Computed values

formula & symmetry & system & experimental value & method & enthalpy of formation [eV per atom] \\
\hline
orthorhombic SrB$_{4}$O$_{7}$ & Pmn2$_{1}$ & - & formation enthalpy = -3332.6 kJ/mol, or -2.8783 eV/atom (orthorhombic, 298 K) & HSE06 & -2.73 \\
hexagonal Ba$_{4}$Ge$_{3}$S$_{9}$Cl$_{2}$ & P6$_{3}$ & - & - & vdW-DF2 & -1.54 \\
rock-salt TmTe & Fm$\bar{3}$m & 4f electrons treated as valence & - & PBEsol+U & -1.61 \\
Cu2ZnSiS4 & Pmn21 & - & - & optB88-vdW & -0.61 \\
B2 LuIr & Pm$\bar{3}$m & - & formation enthalpy = -171 kJ/mol (298 K, high temperature calorimetry) & r2SCAN0 & -1.14 \\
cubic MgCu$_{2}$ & Fd$\bar{3}$m & - & formation enthalpy = -38.09 kJ/mol, or -0.1316 eV/atom (calorimetry) & rev-vdW-DF2 & -0.14 \\
zinc-blende HgSe & F$\bar{4}$3m & - & formation enthalpy = -58 kJ/mol (α, 298 K, average of high-temperature measurements, third law vapour pressure) & LAK & -0.07 \\
defect chalcopyrite HgIn2Te4 & I-4 & - & - & PBEsol & -0.26 \\
tetragonal Co$_{2}$B & I4/mcm & - & - & PBEsol & -0.30 \\
orthorhombic PbCl$_{2}$ & - & - & formation enthalpy = -1.24 eV/atom (standard enthalpy quoted from a thermochemical table) & HSE06 & -1.23 \\
orthorhombic Os$_{2}$Si$_{3}$ & Pbcn & - & formation enthalpy = -49.5 kcal/mol (298 K) & vdW-DF-cx & -0.45 \\
C15 HfZn$_{2}$ & - & - & - & PBE & -0.22 \\